Benchmark for BaGd2CuO5 (Pnma)

Static dielectric constant
- calculated, DFT (LDA): 23.5
- calculated, PBE+D3: 23.4
- calculated, r²SCAN+U, with HSE06's ε∞: 19.5
- calculated, B3LYP: 22.3
- calculated, revPBE: 28.4
- calculated, DFT-PBE: 26
- calculated, HSEsol: 18.9
- calculated, revPBE+D3: 23.1
- calculated, RPBE: 29.4
- calculated, HSE06+D3: 17.9
- calculated, BLYP: 28.2
- experiment: 16 (ceramic, microwave frequency)

Volume
- calculated, revPBE: 14.85 Å³/atom
- calculated, B3LYP: 14.67 Å³/atom
- calculated, DFT-HSE06: 14.14 Å³/atom
- calculated, HSE06+D3: 13.65 Å³/atom
- calculated, DFT-r2SCAN: 14.13 Å³/atom
- calculated, r²SCAN0: 14 Å³/atom
- calculated, PBE0: 14.14 Å³/atom
- calculated, revPBE+D3: 14.08 Å³/atom
- calculated, r²SCAN+U: 14.15 Å³/atom
- calculated, DFT-PBEsol: 13.79 Å³/atom
- calculated, DFT-PBE: 14.47 Å³/atom
- calculated, r²SCAN+rVV10: 13.95 Å³/atom
- calculated, DFT (LDA): 13.3 Å³/atom
- calculated, r²SCAN+D3: 13.95 Å³/atom
- experiment: 14.16 Å³/atom (diffraction)